Simulation summary

Formula & Space group & Theory & ΔE$_f$ [eV atom⁻¹] & observed \\
\hline
DyNi4Si & Cmmm & DFT-r2SCAN & -0.6 & - \\
Au$_3$InMg & Cm, monoclinic & DFT-r2SCAN & -0.3 & - \\
Rh2ZrAl & P4/mmm & DFT-r2SCAN & -1.0 & - \\
K$_2$PdBr$_4$ (potassium tetrabromopalladate) & P4/mmm, tetragonal & r²SCAN+rVV10 & -1.3 & formation enthalpy = -938.1 kJ/mol (298.15 K, National Bureau of Standards selected thermochemical value) \\
LaSc$_3$ & P$\bar{6}$m2, hexagonal & DFT-r2SCAN & 0.1 & - \\
FeGa5 & I4/mcm & DFT-r2SCAN & 0.0 & - \\
As$_2$Pd$_8$Sn & C2/m, monoclinic & DFT-r2SCAN & -0.4 & - \\
Co$_3$CuSc$_4$ & P4/mmm, tetragonal & DFT-r2SCAN & -0.3 & - \\
Ba$_2$LaO$_6$V & Fm$\bar{3}$m, cubic & DFT-r2SCAN & -3.1 & - \\
La$_2$P$_4$PdRh$_3$ & P$\bar{4}$m2, tetragonal & DFT-r2SCAN & -1.2 & - \\
C$_{12}$H$_8$N$_4$Nd$_2$O$_{14}$ & C2/c, monoclinic & r²SCAN+rVV10 & -1.1 & - \\
B$_4$MoSc & P6/mmm, hexagonal & DFT-r2SCAN & -0.7 & - \\
B$_7$CsH$_2$O$_{12}$ & C2/c, monoclinic & DFT-r2SCAN & -2.4 & - \\
CP$_2$Y$_6$ & P2$_1$/c, monoclinic & DFT-r2SCAN & -0.9 & - \\
Bi$_3$Sn & Pmm2, orthorhombic & r²SCAN+rVV10 & 0.1 & - \\
Ce$_2$Cs$_2$Se$_6$U & C2/m, monoclinic & r²SCAN+rVV10 & -1.9 & - \\